{"compound": "LaPdGa intermetallic", "space_group": "P6̄m2", "method": "AM05", "computed band gap [eV]": 0.00}
{"compound": "RbKMoCl₄Br₂", "space_group": "C2", "system": "+1.2% uniaxial strain along [001]", "method": "PBEsol+DMFT", "computed band gap [eV]": 0.00}
{"compound": "fergusonite YNbO4", "space_group": "C2/c", "method": "DFT-LDA", "computed band gap [eV]": 3.58, "expt.": "band gap = 4.56 eV (monoclinic fergusonite, powder, 300 K, diffuse reflectance)"}
{"compound": "Pb₄SnSe₂Te₃", "space_group": "Imm2", "system": "+4.5% biaxial strain in the (010) plane", "method": "r2SCAN50", "computed band gap [eV]": 2.76}